Computed values

Pb4SSe2Te (R3m), +3% biaxial strain in the (11-20) plane by GFN1-xTB (tight binding) -> energy relative to the unstrained cell 12.44 meV/atom, mean in-plane stress, positive in tension 2.131 GPa
RaSrSTe (#160), constrained to the BaSrSTe lattice by HSE06 -> calculated band gap 2.41 eV
Ca2Mn3As2O2 (I-4m2) by PBEsol -> density of states within about 0.2 eV of the Fermi level 0.580 states/eV per atom, spin polarisation near the Fermi level -28.80 %, shear modulus (Hill average) 56.93 GPa, Young's modulus (Hill average) 134.7 GPa, elastic constant C11 168.3 GPa, elastic constant C12 38.69 GPa
In4Ga3P7 (#160) by PBEsol -> elastic constant C13 39.82 GPa, elastic constant C33 145.8 GPa, elastic constant C44 33.56 GPa, Poisson's ratio (Hill average) 0.275, Vickers hardness (empirical estimate) 5.767 GPa, longitudinal speed of sound in a polycrystal 5.207 km/s
RuPtNiSi3 (#160) by PET-OMat-S (machine-learned potential) -> lowest optical phonon at the zone centre (negative if imaginary) 71.23 cm⁻¹
MgAgZn2 (#139) by PBEsol -> density of states within about 0.2 eV of the Fermi level 0.255 states/eV per atom, mean Fermi velocity 10.36 10⁵ m/s, shear modulus (Hill average) 28.16 GPa, Young's modulus (Hill average) 75.66 GPa, elastic constant C11 103.0 GPa, elastic constant C12 69.82 GPa
Ra2LaBiO6 (R-3) by PET-MAD-S 1.6 (machine-learned potential) -> volume 17.7 Å³ per atom
SnGe5Se5Te (#156), at 0.5 gigapascals by HSE06 -> lowest optical phonon at the zone centre (negative if imaginary) 33.61 cm⁻¹
LaRu2Si2N (#139), uniaxial strain ε = +1.5% along [110] by PBEsol -> volume 15.9 Å³ per atom
Zr4InC2Se (#187) by SevenNet-0 (machine-learned potential) -> volume 17.7 Å³ per atom
La3CoSn (#221) by LDA -> Poisson's ratio (Hill average) 0.284, longitudinal speed of sound in a polycrystal 3.691 km/s, transverse speed of sound in a polycrystal 2.027 km/s, elastic Debye temperature 221.3 K
BaCa3S4 (#123), at 2 gigapascals by r2SCAN0 -> volume 25.1 Å³ per atom
Li2CdGeSe2Te2 (Fmm2), -1% biaxial strain in the (010) plane by M05 -> calculated smallest direct gap 2.483 eV
corundum vanadium sesquioxide (#167), -3% isotropic strain within the (10-10) plane by MACE-MPA-0 (machine-learned potential) -> volume 10.4 Å³ per atom; vs experiment: unstrained V2O3 (R-3c): volume = 9.88 Å³/atom (diffraction)
AgCu2Ti (#119) by LDA -> formation energy 0.04 eV per atom
Ga2BAs3 (I-4m2), -1.5% biaxial strain in the (001) plane by HSE06 -> calculated band gap 1.36 eV
MgScTiCSn (#47), uniaxial strain ε = +0.75% along [010] by HSE03 -> lowest optical phonon at the zone centre (negative if imaginary) 124.5 cm⁻¹
MgPd5 (Cmmm), -1.2% biaxial strain in the (001) plane by EAM (force field) -> energy relative to the unstrained cell 1.333 meV/atom, mean in-plane stress, positive in tension -1.200 GPa
KMg4SbBi2 (P4/mmm), +2.4% uniaxial strain along [001] by PBEsol (remark: without LO-TO splitting) -> highest zone-center phonon 262 cm⁻¹
Ga4AsSb3 (#121) by HSE06 -> volume 27.3 Å³ per atom
Ni2In2SnSb (P-4m2) by PBEsol -> resistivity times mean free path, ρλ (in the basal plane) 13.57 10⁻¹⁶ Ω m², resistivity times mean free path, ρλ (along c) 19.08 10⁻¹⁶ Ω m², Poisson's ratio (Hill average) 0.326, longitudinal speed of sound in a polycrystal 4.130 km/s, transverse speed of sound in a polycrystal 2.098 km/s, elastic Debye temperature 259.6 K
Y2HfIn3 (#123), constrained to the Sc2HfIn3 lattice by PBEsol -> calculated band gap 0.00 eV
magnesium telluride (#136), at 1 gigapascals by PBEsol -> static dielectric constant 7.6; vs experiment: MgTe (β, wurtzite, P63mc) at ambient pressure: static permittivity = 6.1
KNaCa2Cl2Br4 (#38) by LDA -> volume 27.0 Å³ per atom
tellurium disulfide (#43) by r2SCAN -> static dielectric constant 30.1
ZnRh2In (#225) by r2SCAN (remark: doubtful) -> mean Fermi velocity 7.047 10⁵ m/s
Zn2Cd2SeTe3 (#38) by r2SCAN -> volume 30.2 Å³ per atom
KBrF6 (R-3) by LDA -> calculated band gap 3.95 eV
Al4SiC4 (P63mc), +2.25% uniaxial strain along [11-20], other dimensions held by PET-OMat-S (machine-learned potential) -> energy relative to the unstrained cell 5.820 meV/atom, uniaxial stress, positive in tension 7.114 GPa
SrPb5Te6 (#12), at 3 gigapascals by HSE06 -> calculated smallest direct gap 1.461 eV
TiSnTe4 (#156), +0.75% isotropic strain within the (0001) plane by r2SCAN+rVV10 -> lowest optical phonon at the zone centre (negative if imaginary) 17.38 cm⁻¹
Cu4SnSiS6 (#8), -3.6% isotropic strain within the (001) plane by evGW@r2SCAN -> calculated smallest direct gap 1.195 eV; vs experiment: unstrained Cu2Sn0.5Si0.5S3 (alloy, Cc): band gap = 1.4 eV